{"formula": "tetragonal YScAu2Cd2", "sg": "P4/mmm, No. 123", "case": "(110) biaxial strain, ε = -3%", "xc": "r²SCAN", "average DOS within approximately ±0.2 eV of the Fermi level [states/eV per atom]": 0.428, "E_strain [meV per atom]": 24.57, "avg. in-plane stress (+ = tension) [GPa]": -6.530}
{"formula": "orthorhombic AgAuIn4", "sg": "Ama2, No. 40", "xc": "HISS", "remark": "doubtful: it includes the strain energy of another functional's geometry", "E − E(P-6m2 ordering) [meV per atom]": -3.019}
{"formula": "orthorhombic Ga4AlInN6", "sg": "Cmmm, No. 65", "case": "uniaxial strain ∥ [001]: -0.8%", "xc": "rev-vdW-DF2", "E_strain [meV per atom]": 0.457, "uniaxial stress (tension positive) [GPa]": -1.793}
{"formula": "trigonal BaSrIr2O6", "sg": "P3m1, No. 156", "xc": "SevenNet-l3i5 (machine-learned potential)", "heat of formation [eV/atom]": -1.57}
{"formula": "orthorhombic Sn4SiGe3", "sg": "Pmm2, No. 25", "xc": "r²SCAN", "unit-cell parameter a [Å]": 4.290, "cell length b [Å]": 4.299, "lattice parameter c [Å]": 12.27, "density [g/cm^3]": 5.288, "average distance from each atom to its closest neighbor [Å]": 2.608}
{"formula": "cubic PuB12", "sg": "Fm-3m, No. 225", "case": "uniaxial strain ∥ [001]: +2%", "xc": "HSE", "computed band gap E_g [eV]": 0.00}
{"formula": "pyrite-type GeN2", "sg": "Pa-3, No. 205", "case": "uniaxial strain ∥ [111]: -3%", "xc": "mBJ", "photon energy at which the absorption coefficient reaches 10 μm⁻¹ [eV]": 4.922, "optical reflectivity at a wavelength of 589 nm [%]": 16.77, "refractive index n (λ = 589 nm)": 2.387, "optical constant k at λ = 589 nm": 0.000, "refractive index n (λ = 193 nm)": 3.130, "optical constant k at λ = 193 nm": 0.479}
{"formula": "rhombohedral SrNiCl6", "sg": "R-3, No. 148", "xc": "PET-OMAD-S (machine-learned potential)", "average volume per atom [Å3/atom]": 23.4}
{"formula": "NbIr", "sg": "P2/m", "xc": "r²SCAN", "average DOS within approximately ±0.2 eV of the Fermi level [states/eV per atom]": 0.945}
{"formula": "tetragonal In4BiS3", "sg": "I4/mmm, No. 139", "case": "pressure: 3 GPa", "xc": "GGA-PBEsol", "average volume per atom [Å3/atom]": 22.9}
{"formula": "TiMnO3", "sg": "R3c", "case": "at 2.5 GPa", "lab value": "TiMnO3 (R3c) at ambient pressure: ordered moment = 3.9 μB (for Mn, 2 K, neutron diffraction)", "xc": "HSE", "computed minimum vertical band gap [eV]": 3.110, "largest atomic spin magnetic moment [μ_B]": 4.125}
{"formula": "Ba2RhPdSn4", "sg": "Amm2", "case": "+1.5% biaxial strain in the (100) plane", "xc": "r²SCAN", "remark": "doubtful: the k-mesh, or the interpolation on it, may be too coarse", "average DOS within approximately ±0.2 eV of the Fermi level [states/eV per atom]": 0.453}
{"formula": "orthorhombic TiAlO3", "sg": "Pnma, No. 62", "xc": "HSE", "net magnetic moment μ [μB per atom]": 0.20}
{"formula": "monoclinic C25H23NSe", "sg": "C2, No. 5", "xc": "DD-r²SCANH", "computed band gap E_g [eV]": 3.66}
{"formula": "monoclinic Be2ZnHg5S8", "sg": "C2, No. 5", "xc": "MACE-MPA-0 (machine-learned potential)", "G_Hill [GPa]": 23.80, "VRH-averaged elastic modulus E [GPa]": 62.92, "Poisson's ratio (Voigt–Reuss–Hill average)": 0.322, "polycrystalline longitudinal sound velocity [km s⁻¹]": 3.792, "shear sound speed (polycrystalline) [km s⁻¹]": 1.943, "Debye temperature Θ_D from the average sound velocity [K]": 230.9}
{"formula": "Mg2SSe", "sg": "Fmmm", "xc": "GGA-PBEsol", "average volume per atom [Å3/atom]": 18.8}
{"formula": "orthorhombic FePt5", "sg": "Cmmm, No. 65", "case": "spins antiparallel between neighbouring (001) planes", "xc": "GGA-PBEsol", "unit-cell parameter a [Å]": 3.859, "cell length b [Å]": 11.66, "lattice parameter c [Å]": 3.877, "density [g/cm^3]": 19.64, "average distance from each atom to its closest neighbor [Å]": 2.701}
{"formula": "hexagonal TaFeAs", "sg": "P-62m, No. 189", "xc": "GGA-PBEsol", "remark": "without LO-TO splitting", "highest-frequency Γ mode without LO–TO splitting [cm⁻¹]": 288}
{"formula": "TiCl3", "case": "two-dimensional structure, uniaxially strained by +2% along a shortest lattice vector", "xc": "GGA-PBEsol", "remark": "doubtful", "E_strain [meV per atom]": 4.600, "uniaxial membrane stress (negative in compression) [N/m]": 0.227}
{"formula": "trigonal TaW3Se5Te3", "sg": "P3m1, No. 156", "xc": "r²SCAN+rVV10", "average volume per atom [Å3/atom]": 23.1}
{"formula": "orthorhombic Fe2TlO3", "sg": "Cmcm, No. 63", "xc": "r²SCAN", "average DOS within approximately ±0.4 eV of the Fermi level [states/eV per atom]": 0.230, "spin polarisation near the Fermi level [%]": -80.83, "largest atomic spin magnetic moment [μ_B]": 2.377}
{"formula": "cubic BaCaRuBO6", "sg": "F-43m, No. 216", "xc": "SevenNet-l3i5 (machine-learned potential)", "remark": "not the ground state", "heat of formation [eV/atom]": -1.58}
{"formula": "tetragonal LiAlSe2", "sg": "I-42d, No. 122", "lab value": "LiAlSe2 (Pna21): band gap = 3.6 eV (powder, optical band gap)", "xc": "HSE12", "computed minimum vertical band gap [eV]": 4.220, "m_h* (harmonic average over directions) [m_e]": 0.554}
{"formula": "rhombohedral Cd3ZnTe4", "sg": "R3m, No. 160", "xc": "AM05", "electron effective mass [m_e]": 0.07}
{"formula": "trigonal K2SrO2", "sg": "P-3m1, No. 164", "xc": "GGA-PBEsol", "density [g/cm^3]": 2.745, "average distance from each atom to its closest neighbor [Å]": 2.557, "unit-cell parameter a [Å]": 3.792, "lattice parameter c [Å]": 9.611, "average K-site bond length (7 nearest neighbors) [Å]": 3.126}
{"formula": "cubic Tl2CaPbBr6", "sg": "Fm-3m, No. 225", "xc": "vdW-DF-cx", "computed band gap E_g [eV]": 3.05}
{"formula": "rhombohedral Ba2Au3", "sg": "R-3m, No. 166", "xc": "OFR2", "average DOS within approximately ±0.2 eV of the Fermi level [states/eV per atom]": 0.527}
{"formula": "Ag4In", "sg": "R-3m", "xc": "LDA", "average DOS within approximately ±0.2 eV of the Fermi level [states/eV per atom]": 0.271}
{"formula": "tetragonal MgZn2O3", "sg": "I-4m2, No. 119", "case": "(110) biaxial strain, ε = +2%", "xc": "rigid-ion Morse (force field)", "E_strain [meV per atom]": 1.855, "avg. in-plane stress (+ = tension) [GPa]": 1.188}
{"formula": "α-Ti", "sg": "P63/mmc", "case": "+4.5% shear strain between [0001] and [11-20]", "xc": "SG4", "remark": "doubtful: the average over energy may be far from the value at the Fermi level itself, and can even change the other way", "average DOS within approximately ±0.2 eV of the Fermi level [states/eV per atom]": 1.133}
{"formula": "tetragonal La2NBi", "sg": "P4/nmm, No. 129", "xc": "rev-vdW-DF2", "average DOS within approximately ±0.2 eV of the Fermi level [states/eV per atom]": 0.150}
{"formula": "tetragonal MgLa2", "sg": "I4/mmm, No. 139", "case": "pressure: 4.5 GPa", "xc": "r²SCAN", "unit-cell parameter a [Å]": 3.878, "lattice parameter c [Å]": 11.65, "density [g/cm^3]": 5.729, "average distance from each atom to its closest neighbor [Å]": 3.302, "min. Mg–1NN distance [Å]": 3.302, "maximum distance from Mg to its first-shell neighbors [Å]": 3.302}